PdF3 (R-3): calculated and measured properties

Formation energy: lab: -482 kJ/mol, or -1.25 eV/atom (formation enthalpy); -967.4 kJ/mol for Pd2F6, or -1.253 eV/atom (formation enthalpy, 298.15 K, fluorine bomb calorimetry) | calculated: r2SCAN meta-GGA -1.483 eV/atom; DFT (PBE) -1.26 eV/atom; HSE06 hybrid DFT -1.374 eV/atom
Net moment: lab: 0.225 μB (saturation moment per atom, LiSbF6 type, 4.2 K, magnetization vs 1/H) | calculated: r2SCAN meta-GGA 0.25 μB/atom; DFT (PBE) 0 μB/atom; HSE06 hybrid DFT 0.25 μB/atom